First-principles data

1. Li3V2O5 in C2/c, #15: r²SCAN+U largest atom-resolved magnetic moment 1.45 μB, saturation magnetic polarisation J_s 0.00 T, energetic preference for ferromagnetism over the lowest-lying alternative ordering -52 meV per magnetic atom
2. NaBa2OsO6 in Fm-3m: r²SCAN crystallographic density D_x 6.84 g/cm³, cohesive energy per atom 5.24 eV/atom, density of states at the Fermi level 0.384 per eV per atom
3. ScMgAl in Cmmm, #65: r²SCAN G-modulus 37 GPa, modulus of elasticity in tension 93 GPa
4. CsCoF4 in P4/nmm, #129: r²SCAN+U fit to orders, Monte Carlo T_N from exchange constants fitted to spin-configuration energies 205 K
5. Rb2SnTe5 in I4/mcm: r²SCAN crystallographic density D_x 5.05 g/cm³, energy above the convex hull of competing phases -17 meV atom⁻¹, cohesive energy per atom 2.67 eV/atom [lab value: Rb2SnTe5 (tetragonal): density = 5.31 g/cm³ (X-ray density)]
6. RbIrTe2 in R-3m, #166: GGA-PBE crystallographic density D_x 7.34 g/cm³, energy above the convex hull of competing phases 43 meV atom⁻¹, cohesive energy per atom 3.73 eV/atom
7. KB2H7 in Pbca, #61: r²SCAN theoretical E_g (direct) 7.01 eV
8. AcBi2NiReO9 in P21, #4: r²SCAN+U Debye sound velocity 2.55 km/s, fastest elastic wave speed in any crystal direction 4.33 km/s, minimum acoustic velocity v_min over all propagation directions 2.02 km/s, polycrystalline specific acoustic impedance ρv_L 34.5 MRayl, Cahill–Watson–Pohl κ_L,min at T = 300 K 0.77 W/mK
9. Ti3W2C5 in R-3m, #166, spin-paired calculation: r²SCAN crystallographic density D_x 9.39 g/cm³, cohesive energy per atom 7.49 eV/atom, density of states at the Fermi level 0.062 per eV per atom
10. YCuOSe in P4/mmm, #123: r²SCAN+rVV10 net magnetization 0.00 μ_B/atom
11. CuO in P6222: r²SCAN volume 9.8 Å³/atom [lab value: CuO (C2/c): volume = 10.13 Å³/atom (diffraction)]
12. KCr3SiO8 in Cm, #8: GGA-PBEsol volume 10.2 Å³/atom
13. Rb3TeBr in R3c: r²SCAN+rVV10 net magnetization 0.00 μ_B/atom
14. Li2Mg(CO3)2 in P-1: HSE06 formation energy from the elements -2.02 eV/atom
15. V2WRu in Fm-3m, #225: r²SCAN G-modulus 128 GPa, modulus of elasticity in tension 331 GPa
16. TiV in Pm-3m: GGA-PBE volume 15.8 Å³/atom
17. TlCdVO4 in R3, #146: r²SCAN volume 19.1 Å³/atom
18. SrPtGe3 in I4mm, #107: r²SCAN theoretical bandgap energy 0.00 eV [lab value: band gap = 0 eV (BaNiSn3 type, a metal, no gap)]
19. cubic CuZrF6 in Fm-3m: r²SCAN volume 16.2 Å³/atom
20. KZnSb2 in P4/nmm, #129: GGA-PBE volume 31.7 Å³/atom
21. ZrTiGe in I4/mmm, #139: GGA-PBE net magnetization 0.08 μ_B/atom
22. K3PdH5 in P4/mbm, #127: GGA-PBE formation energy from the elements -0.27 eV/atom
23. BaBeF4 in F-43m: r²SCAN+rVV10 volume 15.0 Å³/atom [lab value: BaBeF4 (Pnma): volume = 13.59 Å³/atom (diffraction)]
24. NiAuTe2 in P-3m1, #164, spin-paired calculation: r²SCAN K_0 94 GPa
25. CsNaV2O6 in I4/mmm, #139: r²SCAN net magnetization 0.00 μ_B/atom
26. CrB-type YGe: GGA-PBE formation energy from the elements -0.91 eV/atom
27. NbW8Mo in R3m: r²SCAN crystallographic density D_x 17.17 g/cm³, energy above the convex hull of competing phases -6 meV atom⁻¹, cohesive energy per atom 7.61 eV/atom, density of states at the Fermi level 0.38 per eV per atom
28. SnIrSe in P21/c, #14: GGA-PBE crystallographic density D_x 10.36 g/cm³, energy above the convex hull of competing phases 13 meV atom⁻¹, cohesive energy per atom 4.77 eV/atom
29. Rh2VGe in I4/mmm, #139: r²SCAN net magnetization 0.35 μ_B/atom
30. LaPS in P21/m: r²SCAN+rVV10 volume 23.1 Å³/atom
31. Li2EuBe2Ge2 in P63/mmc, #194: r²SCAN+rVV10 K_0 56 GPa
32. BaIrP in P213: r²SCAN G-modulus 36 GPa, modulus of elasticity in tension 97 GPa